First-principles data

| Formula | Symmetry | experimental value | Method | Shear modulus G [GPa] | Young modulus [GPa] | Poisson's ratio (μ) | ρ_calc [g cm⁻³] | Bulk modulus under hydrostatic loading [GPa] | Universal elastic anisotropy index |
|---|---|---|---|---|---|---|---|---|---|
| Fe5Ga2Si | I4/mmm | - | DFT (r2SCAN) | 73.2 | 190 | 0.30 | 7.58 | 154 | 1.3 |
| Ag2AuSb | P4/mmm | - | DFT (r2SCAN) | 16.6 | 47.0 | 0.42 | 11.5 | 97.6 | 0.34 |
| ErVO4 | I41/a | bulk modulus = 146 GPa (single crystal, single-crystal XRD in helium) | DFT (r2SCAN) | 67.9 | 179 | 0.32 | 6.81 | 165 | 0.43 |
| Ba2MgB2S6 | C2/m | - | DFT (r2SCAN) | 18.7 | 49.3 | 0.32 | 3.41 | 41.3 | 5.3 |